DFT results

At the r²SCAN with spin–orbit coupling level, C20H13I in R-3, no. 148 shows a r2SCAN+SOC band gap of 3.28 eV.
At the r²SCAN level, Ba2Mn2OSe2F2 in I4/mmm, no. 139 shows a mean Mn spin magnetic moment including the spin polarization it induces of 5 Bohr magnetons.
According to r²SCAN, Ag3Sn in Pm-3m, no. 221 has a volume of 19 Å3/atom. Measurements on Ag3Sn (Pmmn) find a volume of 18.49 Å³/atom (diffraction).
At the r²SCAN level, Y5AgAu2 in I4/mcm, no. 140 shows a volume of 26 Å3/atom.
According to r²SCAN+rVV10, C12H18N4Se2 in C2/c, no. 15 has an electron mass 16° off the a-axis of 1.4 m0, a me* (16° from c*) of 2.9 m0 and an electron mass parallel to the b-axis of 3.9 m0.
At the r²SCAN+rVV10 level, Cs2ReBr5Cl in I4mm, no. 107 shows a net magnetic moment μ of 0.0 μB per atom.
At the r²SCAN level, ZnSn in P6_3/mmc, no. 194 shows a wavelength at the reflectance minimum of 530 nm and a reflectivity at the dip wavelength of 72 %.
At the HSE06 level, Sr3CaCu2O6 in Cm, no. 8 shows a calculated smallest direct band-gap energy Eg,dir of 3.33 eV.
At the r²SCAN level, Sc2Ru3Sn in Cmmm, no. 65 shows a N(EF) with SOC of 0.59 per eV per atom.
At the r²SCAN level, Sr2PtAu in P4/mmm, no. 123 shows a Sr 4d contribution to N(EF) in states per eV per Sr atom of 0.58, a Pt 5d contribution to N(EF) in states per eV per Pt atom of 0.096 and an Au 5d contribution to N(EF) in states per eV per Au atom of 0.031.
According to r²SCAN+U+rVV10, CsKCuCl4 in P2_1/m, no. 11 has a n(Cl 3p) per atom summed over filled states of 5.7 and a chlorine 3p band centre (filled states only, valence band top at zero) of -1.52 eV.
At the r²SCAN level, Ti2Pt9Al in P4/mmm, no. 123 shows a bulk modulus B0 of 254 GPa.